DFT results

crystal, symmetry, case, theory, remark, result, observed
monoclinic manganese thiophosphate (MnPS3), "C2/m, #12", -, r²SCAN+rVV10, -, DOS effective mass of electrons m_de 2.59 mₑ; smallest principal value of the conduction-band effective mass tensor 0.81 mₑ; electron effective mass in the heaviest direction 7.92 mₑ; energy separation to the next conduction band at the CBM 0.75 eV; hole density-of-states effective mass 4.48 mₑ; effective hole mass m_h* along the direction of smallest mass 1.43 mₑ, -
orthorhombic CdHgPI, "Pna21, #33", -, "the learned potential PET-MAD, at its own relaxed structure and not DFT's", -, "V_0 (MLIP-relaxed structure) 33.83 Å^3/atom; E_f (MLIP energies, MLIP-relaxed geometries) -0.365 eV/atom; formation energy with respect to competing phases, with relaxations and energies from the same ML interatomic potential -18 meV/atom", -
rhombohedral metaboric acid (HBO2), "R-3m, #166", -, DFT-r2SCAN, -, net magnetic moment μ 0.00 μB/atom, -
α-Ga2O3, R-3c, -, r²SCAN+rVV10, -, ΔE_f -2.14 eV/atom, "Ga2O3 (β, C2/m): formation enthalpy -260.3 kcal/mol (298 K)"
tetragonal Cd5Si5Sb2As8, "I-4, #82", -, DFT-r2SCAN, -, computed band gap 0.92 eV, -
trigonal Rb6Te2O3F2, "P3m1, #156", -, DFT-r2SCAN, -, net magnetic moment μ 0.00 μB/atom, -
cubic Al3Re, "Pm-3n, #223", -, "the learned potential PET-MAD, at its own relaxed structure and not DFT's", -, "V_0 (MLIP-relaxed structure) 14.82 Å^3/atom; E_f (MLIP energies, MLIP-relaxed geometries) -0.173 eV/atom; formation energy with respect to competing phases, with relaxations and energies from the same ML interatomic potential 205 meV/atom", -
orthorhombic IrScSi, "Pnma, #62", -, DFT-r2SCAN, -, "spectral width of the hyperbolic region 0.00 eV; color coordinate L* 73; lowest of the three principal plasma energies 1.50 eV; plasmonic quality factor −ε_1/ε_2 at 633 nm 0.00; reflectivity at 633 nm 45 %; T_vis (daylight, 10 nm thick film) 25 %", -
monoclinic CuBr2Cl5, "P2/c, #13", -, r²SCAN+rVV10, -, net magnetic moment μ 0.00 μB/atom, -
Li2Be3Si, R-3m, -, DFT-r2SCAN, -, lowest principal value of ρ_e-ph at room temperature from the r2SCAN functional 8.26 μΩ-cm; maximum-to-minimum directional resistivity ratio from the r²SCAN functional 1.23; phonon-limited resistivity at 77 K from the Ziman formula (r2SCAN) 0.35 μΩ-cm; temperature coefficient of resistivity (TCR) due to electron-phonon scattering at room temperature 0.497 % per K; Drude relaxation time at room temperature (r2SCAN) 20.4 fs; ħω_p (r²SCAN) 5.03 eV, -
monoclinic CoNiLi3O5, "C2/m, #12", -, "a learned potential, Reuss's bound at 300 K, on a structure that the potential relaxed and DFT didn't", -, MLIP-predicted bulk modulus (Reuss average) at room temperature 129.1 GPa, -
hexagonal cesium calcium tribromide (CsCaBr3), "P63/mmc, #194", -, r²SCAN+rVV10, -, density ρ 3.78 g/cc; formation energy with respect to competing phases 30 meV/atom; cohesive energy 3.71 eV/atom, CsCaBr3 (Pm-3m): density 3.72 g/cm³ (Eu2+-doped)
triclinic Ta2Hg3O2F8, "P1, #1", -, "r²SCAN+rVV10 with independent particles and HSE06's gap, at 589 nm", -, birefringence Δn at 589 nm for a photon energy below the direct gap 1.728; real part of the refractive index at 589 nm (provided the direct gap exceeds the photon energy) 2.56, -
trigonal Lu5B3O18C3, "P3, #143", -, DFT-r2SCAN, -, ΔE_f -2.83 eV/atom, -
AuGeAs, R3m, -, optB86b-vdW, -, atomic volume 24.4 Å^3/atom, -
LiScMgSb2, P3m1, -, DFT-r2SCAN, without LO-TO splitting, highest-frequency Γ mode without LO–TO splitting 332 cm^-1, -
trigonal CaAs2O6, "P-31m, #162", -, r²SCAN+rVV10, -, static relative permittivity 9.6, -
orthorhombic CdCsP, "Cmcm, #63", -, DFT-HSE06, -, computed minimum direct band gap 1.69 eV; density ρ 3.95 g/cc; formation energy with respect to competing phases 107 meV/atom, -
KICl2, R-3m, "gap: HSE06, wavelength: 589, thickness: 500", "an independent-particle absorption spectrum (PBE, shifted to HSE06's gap)", -, computed absorption onset relative to the band gap 0.72 eV; optical absorption coefficient α at 589 nm 0.00 per μm; maximum theoretical power conversion efficiency (PCE) of a solar absorber layer 500 nm thick 1.4 %, -
CuAu-type GaInP2, -, -, r²SCAN+rVV10, -, static relative permittivity 12.1, -
rhombohedral BiSbSeS2, "R3m, #160", -, r²SCAN+rVV10, -, ΔE_f -0.32 eV/atom, -
tetragonal NbBO4, "I41/a, #88", -, DFT-r2SCAN, -, atomic volume 8.2 Å^3/atom, NbBO4 (I41/amd): volume 8.81 Å³/atom (diffraction)
tetragonal yttrium oxide chloride, "P4/nmm, #129", -, DFT-HSE06, -, computed band gap 6.43 eV, -
ZnIn2GeO6, R3, -, "a calculation of effective masses (r²SCAN on HSE06's structure, without spin-orbit coupling)", -, ⟨m_h*⟩ 3.23 mₑ; DOS effective mass of electrons m_de 0.21 mₑ; smallest principal value of the conduction-band effective mass tensor 0.22 mₑ; electron effective mass in the heaviest direction 0.22 mₑ; energy separation to the next conduction band at the CBM 3.95 eV; hole density-of-states effective mass 5.53 mₑ, -